{"formula": "K2Pb(CO3)2", "sg": "R-3m, #166", "xc": "DFT-r2SCAN", "D_calc [g cm⁻³]": 4.05, "formation energy ΔE_cp relative to the most competing phases [meV atom⁻¹]": 12, "E_coh [eV atom⁻¹]": 5.06}
{"formula": "Rb2LiScCl6", "sg": "Fm-3m, #225", "xc": "DFT-r2SCAN", "D_calc [g cm⁻³]": 2.81, "formation energy ΔE_cp relative to the most competing phases [meV atom⁻¹]": -13, "E_coh [eV atom⁻¹]": 3.85}
{"formula": "AgFeCrO5", "sg": "C2/c, #15", "xc": "r2SCAN+rVV10", "total magnetic moment per atom [μ_B/atom]": 0.0}
{"formula": "Li3VS4", "sg": "I-42m, #121", "xc": "DFT-PBE", "E_f [eV atom⁻¹]": -1.1}
{"formula": "CeCo4B4-type LuRh4B4", "xc": "DFT-r2SCAN", "D_calc [g cm⁻³]": 10.14, "E_coh [eV atom⁻¹]": 6.27, "total DOS at the Fermi energy [per eV per atom]": 0.44}
{"formula": "Li2FeVO4", "sg": "Imm2, #44", "xc": "DFT-HSE06", "total magnetic moment per atom [μ_B/atom]": 0.0}
{"formula": "cubic SiP2", "expt.": "volume 15.28 Å³/atom (diffraction)", "xc": "DFT-PBE", "volume [A^3/atom]": 16}
{"formula": "Ba2SeI2", "sg": "R-3m, #166", "xc": "DFT-r2SCAN", "D_calc [g cm⁻³]": 4.34, "formation energy ΔE_cp relative to the most competing phases [meV atom⁻¹]": 58, "E_coh [eV atom⁻¹]": 3.97}
{"formula": "MnI2", "sg": "Pnnm, #58", "xc": "r2SCAN+U+rVV10", "ferromagnetic stabilization energy relative to the lowest competing magnetic order [meV per magnetic atom]": -24}
{"formula": "AgCN", "sg": "R3m, #160", "xc": "DFT-HSE06", "calculated bandgap energy [eV]": 4.2}
{"formula": "KNiF6", "sg": "R-3m, #166", "xc": "r2SCAN+U", "volume [A^3/atom]": 14}
{"formula": "TlHgF2", "sg": "P-1, #2", "xc": "r2SCAN+rVV10", "volume [A^3/atom]": 20}